formula; space group; system; method; calculated band gap [eV]; measured
Ta2MoCO2; Pm, no. 6; -; AM05; 0.00; -
moganite (SiO2); C2/c, no. 15; under biaxial strain of +3% in the (100) plane; PBEsol+D3(BJ); 5.89; SiO2 (P3221): optical gap = 8.5 eV (the onset of absorption, not the exciton's peak, at 80 K, by optical absorption, on a single crystal)
PtTa2S4Se2; C2/m; -; r2SCAN meta-GGA; 0.00; -
CsAgLi2Sn2S4; Cm, no. 8; -; HSE06 hybrid DFT; 2.16; -
ordered TiSe0.5S0.5; Imma, no. 74; -; GGA-PBEsol; 0.00; -
PbSe; R-3m, no. 166; -; HSE06 hybrid DFT; 0.28; PbSe (cubic, Fm-3m): band gap = 0.27 eV (300 K)
ScInZr2C4; Cmmm; -; r2SCAN meta-GGA; 0.00; -
CaGe3S4; Pm, no. 6; -; HSE06 hybrid DFT; 1.09; -
Cu2InBS4; I-4, no. 82; -; HSE06 hybrid DFT; 2.47; -
CdTiSeO6; P312, no. 149; lattice fixed to that of CdTiTeO6; HSE06 hybrid DFT; 2.89; -
RbLiCdO2; C2/m, no. 12; under biaxial strain of +1% in the (001) plane; r2SCANh; 2.43; -
wurtzite CdSe; P63mc; +0.75% uniaxial strain along [11-20]; TPSSh; 1.39; unstrained CdSe (P63mc): band gap = 1.74 eV (300 K)
CaAuBi; P6_3mc, no. 186; lattice fixed to that of CaAuSb; HSE06 hybrid DFT; 0.00; -
TiAl2; Cmcm, no. 63; lattice fixed to that of MoAl2; PBEsol+DMFT; 0.00; -
CaSc2Ni3; P4/mmm, no. 123; -; r2SCAN meta-GGA; 0.00; -
Ru2AlGa; P4/mmm; -; HSE06 hybrid DFT; 0.00; -